Computed values

compound & symmetry & case & theory & remark & result & expt. \\
\hline
rhombohedral In2Ga5Bi7 & #160 & - & PBEsol & - & density of states within about 0.4 eV of the Fermi level 0.143 states/eV per atom & - \\
trigonal MnCo3Ga2 & #164 & pressurized to 1.5 GPa & r²SCAN & - & density of states within about 0.4 eV of the Fermi level 0.601 states/eV per atom; spin polarisation near the Fermi level 19.59 %; largest spin moment on one atom 3.236 μB & - \\
orthorhombic Y2LuHf3Ir6 & #71 & - & optB88-vdW & - & density of states within about 0.4 eV of the Fermi level 0.638 states/eV per atom & - \\
orthorhombic ZrIrSi & #62 & with the lattice vectors of NbIrSi & rev-vdW-DF2 & - & density of states within about 0.4 eV of the Fermi level 0.512 states/eV per atom & - \\
Y2ScZn6Al6 & Fmmm & +2.4% uniaxial strain along [001] & BEEF-vdW & - & density of states within about 0.4 eV of the Fermi level 0.296 states/eV per atom & - \\
orthorhombic NbCo5 & #65 & ferromagnetically ordered & MS-PBEl & - & density of states within about 0.4 eV of the Fermi level 0.693 states/eV per atom; spin polarisation near the Fermi level -44.73 %; largest spin moment on one atom 1.623 μB & - \\
monoclinic ordered TiSe1.25S0.75 & #6 & - & HSE06+D3(BJ) & - & density of states within about 0.4 eV of the Fermi level 0.141 states/eV per atom & - \\
cubic YMo4Cu3O12 & #204 & - & r²SCAN+rVV10 & - & density of states within about 0.4 eV of the Fermi level 0.508 states/eV per atom & - \\
CrAu2 & I4/mmm & - & MN15-L & - & density of states within about 0.4 eV of the Fermi level 0.340 states/eV per atom; largest spin moment on one atom 3.967 μB & - \\
monoclinic TaTi3Al8 & #8 & - & vdW-DF2 & - & density of states within about 0.4 eV of the Fermi level 0.439 states/eV per atom & - \\
tetragonal Ta2TiNb12 & #87 & -2.25% [001] uniaxial strain, lateral dimensions fixed & PBEsol & - & density of states within about 0.4 eV of the Fermi level 1.370 states/eV per atom; energy relative to the unstrained cell 7.352 meV/atom; uniaxial stress, positive in tension -6.191 GPa & - \\
Pd2AuMg & P42/mmc & - & LDA & - & density of states within about 0.4 eV of the Fermi level 0.306 states/eV per atom & - \\
rhombohedral MgV2O4 & #160 & - & PBEsol & not the ground state & density of states within about 0.4 eV of the Fermi level 0.720 states/eV per atom; spin polarisation near the Fermi level 28.91 %; largest spin moment on one atom 1.628 μB & MgV2O4 (tetragonally distorted spinel, I-4m2): ordered moment = 0.47 μB (for V, neutron diffraction) \\
triclinic C20H20F6O4PS12 & #2 & pressurized to 1.5 GPa & LDA & - & density of states within about 0.4 eV of the Fermi level 0.062 states/eV per atom & - \\
Ti6C3N2 & C2/m & -1% biaxial strain in the (010) plane & HSE06 & - & density of states within about 0.4 eV of the Fermi level 0.269 states/eV per atom & - \\
In3NAsSb & Cm & Cm order with 67% unlike pairs & PBEsol & - & density of states within about 0.4 eV of the Fermi level 0.198 states/eV per atom; energy relative to the Cm order with 33% unlike pairs -71.03 meV/atom & - \\
trigonal MoZrSeTe3 & #156 & - & r²SCAN+rVV10 & - & density of states within about 0.4 eV of the Fermi level 0.274 states/eV per atom & - \\
tetragonal Ni9ZnSn2 & #123 & - & r²SCAN & - & density of states within about 0.4 eV of the Fermi level 0.743 states/eV per atom; spin polarisation near the Fermi level -37.99 %; largest spin moment on one atom 0.558 μB & - \\
tetragonal Rh5Co & #123 & -1% uniaxial strain parallel to [001] & PBEsol & - & density of states within about 0.4 eV of the Fermi level 1.385 states/eV per atom; largest spin moment on one atom 1.583 μB; energy relative to the unstrained cell 1.208 meV/atom; uniaxial stress, positive in tension -2.826 GPa & - \\
tetragonal Co2AgCu & #119 & - & HSEsol & doubtful: the cells may be in different spin or electronic states, so their differences needn't come from the stated change & density of states within about 0.4 eV of the Fermi level 0.286 states/eV per atom; spin polarisation near the Fermi level -19.35 %; largest spin moment on one atom 2.100 μB & - \\
orthorhombic Ge3NbO8 & #65 & with the lattice vectors of Hf3NbO8 & HSE06 & - & density of states within about 0.4 eV of the Fermi level 0.135 states/eV per atom & - \\
FeCo4Pt6Ni & Pmm2 & - & PBEsol & - & density of states within about 0.4 eV of the Fermi level 1.145 states/eV per atom; spin polarisation near the Fermi level -47.38 %; largest spin moment on one atom 2.943 μB & - \\
Co3RuAg6Cu6 & Pm & +0.5% uniaxial strain along [100] & PBEsol & - & density of states within about 0.4 eV of the Fermi level 0.700 states/eV per atom; spin polarisation near the Fermi level -46.09 %; largest spin moment on one atom 1.750 μB; energy relative to the unstrained cell 0.157 meV/atom; uniaxial stress, positive in tension 0.811 GPa & - \\
tetragonal LaCrO4 & #88 & - & PBEsol & - & density of states within about 0.4 eV of the Fermi level 0.394 states/eV per atom; spin polarisation near the Fermi level 96.00 %; largest spin moment on one atom 0.732 μB & - \\
hexagonal SiN2O7 & #176 & - & PBEsol & - & density of states within about 0.4 eV of the Fermi level 0.574 states/eV per atom & - \\
tetragonal ZrIn2 & #141 & - & MS-PBEl & - & density of states within about 0.4 eV of the Fermi level 0.384 states/eV per atom & - \\
orthorhombic Ni5Al6 & #71 & - & PBEsol & - & density of states within about 0.4 eV of the Fermi level 0.402 states/eV per atom & - \\
LaGa3 & I4/mmm & on the lattice of YGa3 & PBEsol & - & density of states within about 0.4 eV of the Fermi level 0.599 states/eV per atom & - \\
orthorhombic Y3Cu4Ge4 & #71 & +3% [001] uniaxial strain, lateral dimensions fixed & r²SCAN & doubtful: the average over energy may be far from the value at the Fermi level itself, and can even change the other way & density of states within about 0.4 eV of the Fermi level 0.212 states/eV per atom & - \\
orthorhombic Y2FeC & #71 & AFM, alternating (001) planes & r²SCAN & - & density of states within about 0.4 eV of the Fermi level 0.698 states/eV per atom; largest spin moment on one atom 1.483 μB; energy relative to the ferromagnetic start 88.74 meV per Fe atom & - \\
Ni4AgSe8 & F-43m & +1.6% uniaxial strain along [111] & r²SCAN+rVV10 & - & density of states within about 0.4 eV of the Fermi level 0.542 states/eV per atom; energy relative to the unstrained cell 0.982 meV/atom; uniaxial stress, positive in tension 1.029 GPa & - \\
monoclinic ordered In0.625Ga0.375Sb & #12 & - & HISS & - & density of states within about 0.4 eV of the Fermi level 0.493 states/eV per atom & - \\